1. MgCdZn$_2$Te$_4$ (I$\bar{4}$2m, No. 121): HSEsol formation energy from the elements -0.67 eV per atom
2. Li$_2$ZnTi$_{21}$Se$_{42}$I (R3, No. 146): r2SCAN+rVV10 formation energy from the elements -1.27 eV per atom
3. CaSnI$_4$ (P2/m, No. 10): r²SCAN formation energy from the elements -1.20 eV per atom
4. B3C17 (R-3): r²SCAN formation energy from the elements 0.28 eV per atom
5. Ag$_2$Ga$_3$AlO$_6$(OH)$_2$ (Pm, No. 6): r²SCAN formation energy from the elements -1.75 eV per atom
6. MgIn2GeN4 (I-42m): r²SCAN formation energy from the elements -0.37 eV per atom
7. CuPdVO$_6$ (P$\bar{4}$2$_1$m, No. 113): r²SCAN formation energy from the elements -1.21 eV per atom
8. Mg$_3$Ni$_4$P$_4$ (Immm, No. 71): r²SCAN formation energy from the elements -0.61 eV per atom
9. Tl$_3$BaV$_5$O$_{15}$ (P$\bar{1}$, No. 2): r2SCAN+rVV10 formation energy from the elements -2.38 eV per atom
10. Bi$_2$W$_4$SeS$_7$Cl$_6$ (P3, No. 143): r²SCAN formation energy from the elements -0.95 eV per atom
11. ordered Ga$_{0.5}$Al$_{1.5}$O$_3$ (Ia$\bar{3}$, No. 206): r²SCAN formation energy from the elements -2.95 eV per atom
12. YPt (P63/mmc): GGA-PBEsol formation energy from the elements -1.16 eV per atom; vs observed: YPt (Pnma): formation enthalpy = -208 kJ/mol (powder, direct synthesis calorimetry at 1473 K)
13. Fe3Sb (P63/mmc): r²SCAN formation energy from the elements 0.08 eV per atom
14. TiSn2O6 (P42/mnm): r²SCAN formation energy from the elements -2.32 eV per atom
15. MnCo$_2$B (Pnma, No. 62): r²SCAN formation energy from the elements -0.27 eV per atom
16. VW$_4$C$_5$ (P6$_3$/mmc, No. 194): r²SCAN formation energy from the elements -0.22 eV per atom